In experiments on SnS (Pnma), the smallest direct gap is 1.33 eV (orthorhombic layered, single crystal, 300 K, spectroscopic ellipsometry). alpha-SnS (Pnma) was studied in HSE06@PBE, where its computed E$_g$^dir equals 1.533 eV.
ordered In$_{0.25}$Al$_{0.75}$N (#156) (-3.6% uniaxial strain along [0001]) was studied in GW (G₀W₀@PBEsol), where its computed E$_g$^dir equals 2.918 eV.
KLaMg$_2$O$_4$ (#123) (-3% biaxial strain in the (001) plane) was studied in GGA-PBE, where its computed E$_g$^dir equals 1.083 eV.
When SiC (3C, F-43m) is measured, the smallest direct gap is 6.0 eV (298 K). 8H-silicon carbide (#186) (started as P63mc) was studied in LDA, where its computed E$_g$^dir equals 2.833 eV.